First-principles data

r2SCAN run on orthorhombic W2Si (space group Fddd) finished: mean Bader basin volume V_Bader of W = 15.4 Å³, mean Bader basin volume V_Bader of Si = 12.5 Å³
r2SCAN run on monoclinic IrCu2Ga8 (space group C2/m) finished: ρλ product along the least favorable axis = 27.7 ×10⁻¹⁶ Ω m²
r2SCAN run on rhombohedral La2Pd6GeB (space group R-3m) finished: number of electrons in occupied 4s states per Ge atom = 1.4, centroid of the occupied Ge 4s PDOS (EF = 0) = -9.20 eV, number of electrons in occupied 4p states per Ge atom = 3.0, centroid of the occupied Ge 4p PDOS (EF = 0) = -3.02 eV, number of electrons in occupied 2p states per B atom = 2.5, centroid of the occupied B 2p PDOS (EF = 0) = -4.45 eV
HSE06 run on CsIn(HPO4)2 (space group P21/c) finished: calculated energy band gap = 6.16 eV
r2SCAN+rVV10 run on tetragonal CsTcP (space group P4/nmm) finished: mean atomic volume = 33.5 Å³/atom
r2SCAN run on orthorhombic CaScPt2Ga4 (space group Amm2) finished: nearest-neighbour Pt–Ga distance = 2.58 Å, distance between nearest gallium atoms = 2.59 Å, nearest-neighbour Ca–Pt distance = 2.85 Å, nearest-neighbour Sc–Pt distance = 2.86 Å
r2SCAN run on orthorhombic Mg3Ag2Ga2 (space group Immm) finished: optical absorption per unit volume of a small spherical particle in water between 400 and 700 nm = 9.0 μm²/μm³, optical absorption per unit volume of a small spherical particle in water between 700 and 1350 nm = 3.0 μm²/μm³
r2SCAN run on trigonal ZnAl2 (space group P-3m1) finished: number of electrons in occupied 3d states per Zn atom = 9.9, centroid of the occupied Zn 3d PDOS (EF = 0) = -7.95 eV, number of electrons in occupied 3p states per Al atom = 2.4, centroid of the occupied Al 3p PDOS (EF = 0) = -4.58 eV
r2SCAN shifted to the HSE06 gap run on trigonal RaPbSn (space group P3m1) finished: static refractive index n(0) = 7.14, clamped-ion dielectric permittivity ε(∞) = 51.0, RI at 589 nm = 4.08, long-wavelength birefringence = 2.465, Δn(589 nm) = 0.774, energy at which direct absorption first reaches 1 per micrometre = 0.20 eV
r2SCAN+rVV10 run on tetragonal LaAuTe2 (space group P-421m) finished: ⟨q_Bader⟩(La) = 1.70 e, ⟨q_Bader⟩(Au) = -0.32 e, ⟨q_Bader⟩(Te) = -0.69 e
r2SCAN run on tetragonal Ta3BC2 (space group I4/mmm) (remark: metallic, and in good metals electrons carry most of the heat) finished: bulk modulus divided by modulus of rigidity = 1.43, longitudinal elastic wave velocity (vl) = 6.58 km/s, transverse elastic wave velocity vt = 3.96 km/s, mean sound speed = 4.38 km/s, θ_Debye = 579 K, minimum lattice thermal conductivity = 1.6 W/mK
r2SCAN run on tetragonal MgRh3Zn4 (space group P4/mmm) finished: number of electrons in occupied 4d states per Rh atom = 8.8, centroid of the occupied Rh 4d PDOS (EF = 0) = -2.31 eV, number of electrons in occupied 3d states per Zn atom = 10, centroid of the occupied Zn 3d PDOS (EF = 0) = -7.28 eV
r2SCAN+U run on monoclinic CoTaO4 (space group P2/c) finished: effective mass of holes at 14° to the bc-plane normal = 1.5 m_0, hole mass along the b-axis = 2.4 m_0, effective hole mass along a direction tilted 14° from the c axis = 3.3 m_0
HSE06 run on bismutocolumbite (bismuth orthoniobate) finished: calculated smallest direct gap = 4.46 eV, calculated band gap including spin-orbit coupling = 4.10 eV, calculated lowest direct bandgap including spin-orbit interaction = 4.23 eV; vs measured: band gap = 3.08 eV (powder, diffuse reflectance); BiNbO4 (P-1): band gap = 3.36 eV (powder, diffuse reflectance)
r2SCAN+rVV10 run on hexagonal Ca3PdSn3Bi2 (space group P-62m) finished: absolute value of the nuclear quadrupole coupling constant of bismuth = 700 MHz, max. NQR freq. (Bi) = 117 MHz
r2SCAN run on tetragonal Hf2Pd3Cu (space group P4mm) finished: mean atomic volume = 16.4 Å³/atom
r2SCAN run on CrNi7 (space group Fm-3m) finished: shear modulus G = 103 GPa, modulus of elasticity = 263 GPa, Poisson ratio (ν) = 0.28, density = 8.89 g/cm³, B = 202 GPa, universal anisotropy factor AU = 0.90
r2SCAN+U run on MnSb2O4 (space group P42/mbc) finished: linear pressure coefficient of Eg = -31.1 meV/GPa, calculated change in band gap per unit volumetric strain = 1.47 eV, calculated slope of the minimum direct gap vs. ln(V/V0) = 1.41 eV, d ln M/d ln V = 0.06, B = 47.2 GPa
r2SCAN run on orthorhombic BaNi5Sn2 (space group Immm) finished: spontaneous magnetization = 0.025 T, Fermi-level spin polarization = -2 %
r2SCAN+rVV10 run on Rh2Te2IBr (space group Cm) finished: formation energy relative to the convex hull = 9 meV/atom, cohesion energy = 3.74 eV/atom, density = 6.96 g/cm³, SOC-corrected formation energy = -0.462 eV/atom
r2SCAN run on monoclinic La7Rh5 (space group C2/m) finished: plasma energy = 2.78 eV, rms Fermi velocity ⟨v_F²⟩^(1/2) = 3.70 ×10⁵ m/s, product of electrical resistivity ρ and carrier mean free path λ = 25.2 ×10⁻¹⁶ Ω m², ωp,min = 2.63 eV, largest intraband plasma frequency = 3.05 eV, ρλ product along the best axis = 20.5 ×10⁻¹⁶ Ω m²
r2SCAN run on Y2RhIr4Ge3 (space group P-4m2) finished: calculated energy band gap = 0.00 eV
r2SCAN run on Ti2WSi6 (space group C222) finished: optical dielectric constant (real part, 633 nm) = 14, imaginary part of the dielectric function at 633 nm = 14
r2SCAN run on cubic RuPdAs (space group F-43m) finished: number of electrons in occupied 4p states per As atom = 3.4, centroid of the occupied As 4p PDOS (EF = 0) = -5.22 eV